Calculated properties

Crystal, Space group, System, measured, Theory, Remark, Result
monoclinic Ti5NbN6, C2/m, "(100) slab, slab thickness = 19.1 Å", -, rev-vdW-DF2, doubtful: it includes the strain energy of another functional's geometry, surface energy γ 1.66 J m⁻²
orthorhombic Cs2NiPd2Se4, Fmmm, -, -, DFT-PBE, -, average electron effective mass 0.86 m0
tetragonal Sr2Pb3, P4/mbm, "(100) slab, slab thickness = 8.4 Å", -, optB88-vdW, -, surface energy γ 0.59 J m⁻²
CoFe, -, "(001) slab, t_film ≈ 8 Å, surface ∥ parent {110}_cubic, outermost Fe → Mn", -, DFT-PBEsol, -, average nearest-neighbor distance 2.405 Å; vertical height h between the lowest and highest atoms 5.890 Å; shortest interatomic distance between a substituted site and the remainder of the film 2.405 Å
IrPtGeSi, Pmc21, "(110) surface, 9.3 Å film", -, PET-OMAD-S (machine-learned potential), -, surface energy γ 1.44 J m⁻²
trigonal ordered GaTe0.5Se0.5, P3m1, "freestanding sheet, 1 ML", -, PBEsol+D3(BJ), -, ΔE_f -0.27 eV per atom
hexagonal ordered MoSe0.5Te1.5, P-6m2, "chlorine at the selenium position (Cl_Se), site fraction 1/6", -, rev-vdW-DF2, -, cell parameter a 3.474 Å; c lattice constant 27.54 Å; mean dopant–neighbour distance over the 3 closest atoms 2.559 Å; relative change in volume per atom -0.376 %
KBBF (KBe2BO3F2), R32, -, optical gap = 8.43 eV (UV absorption edge), HSE06+D3(BJ), -, calculated widest band gap in the vicinity of the Fermi level 7.801 eV; calculated HOMO-LUMO gap 7.801 eV
GaAlNP, R3m, "(11-20) surface, 7.1 Å film", -, MS2, -, CBM depth below vacuum 4.38 eV
AgLiCl2, R-3m, -, -, MACE-MPA-0 (machine-learned potential), -, mean atomic volume 19.7 Å³ per atom
triclinic Y2TaNbO8, P1, -, -, DFT (LDA), doubtful: it includes the strain energy of another functional's geometry, ΔE_f -3.65 eV per atom
CaMg7Si4, P-43m, -, -, PBE0, -, calculated bandgap energy 1.48 eV